Calculated properties

Formula	Space group	Case	Theory	Remark	Result	observed
Bi2CuY (100)	P4/nmm	film thickness 6.7 Å	BLYP	doubtful: it includes the strain energy of another functional's geometry	surface energy 0.4 J/m²	-
SnPd14Ti	P4/mmm	neutral missing Pd atom (site 1 of 5), supercell of 32 atoms	GGA-PBEsol	-	density of states within about 0.4 eV of the Fermi level 1.028 states/eV per atom	-
Zn5PtLa6	Cmmm	-	GGA-PBEsol	-	computed band gap 0.0 eV	-
WTiSi2	Pmn21	(100) surface, 7.9 Å film	LDA	-	density of states within about 0.2 eV of the Fermi level 0.760 states/eV per atom	-
Mo2W2Si6GeC9	Pm	two dopants in close proximity	HSE06	-	density of states within about 0.4 eV of the Fermi level 0.273 states/eV per atom	-
rock-salt MgSe	Fm-3m	Hf substituting for Mg, 1 in 16	WC	doubtful: it includes the strain energy of another functional's geometry	substitution energy 2.3 eV	-
MoAl	Fd-3m	Ge substituting for Al, 1 in 16	r2SCAN+SOC	doubtful: the average over energy may be far from the value at the Fermi level itself, and can even change the other way	density of states within about 0.4 eV of the Fermi level 0.326 states/eV per atom	-
ZrFeAs2	P4/nmm	neutral As-on-Fe antisite, supercell of 32 atoms	vdW-DF-cx	-	density of states within about 0.4 eV of the Fermi level 0.670 states/eV per atom	-
chalcopyrite ZnSiP2	I-42d	Co substituting for Zn, 1 in 8	HSE06	doubtful: it includes the strain energy of another functional's geometry	substitution energy 0.1 eV	-
rocksaline MoMgN2	-	Be incorporated on the Mg sublattice, 1 in every 8 substituted	r²SCAN	-	computed widest gap near the Fermi level 0.757 eV; computed gap between filled and empty levels 0.757 eV	-
Ni4YbP2 (001)	P4_2/mnm	film thickness 3.5 Å	r2SCAN+rVV10	-	work function 4.0 eV	-
AuPt2Ru (11-20)	R-3m	film thickness 4.1 Å	GGA-PBEsol	-	density of states within about 0.2 eV of the Fermi level 1.497 states/eV per atom	-
Sc6As2Te3Se	C2/m	neutral Se-on-As antisite, supercell of 36 atoms	HSE06	-	density of states within about 0.4 eV of the Fermi level 0.398 states/eV per atom	-
Ir3Ni	P4/mmm	(110) surface, 5.7 Å film	HISS	doubtful: it includes the strain energy of another functional's geometry	surface energy 3.5 J/m²	-
D03 Fe3Ga	Fm-3m	-	r²SCAN	-	lattice constant a 5.795 Å	a = 5.812 Å
ordered Ta2.5Nb0.5S4	Pm	-	PET-MAD-S 1.6 (machine-learned potential)	-	bulk modulus 94 GPa	-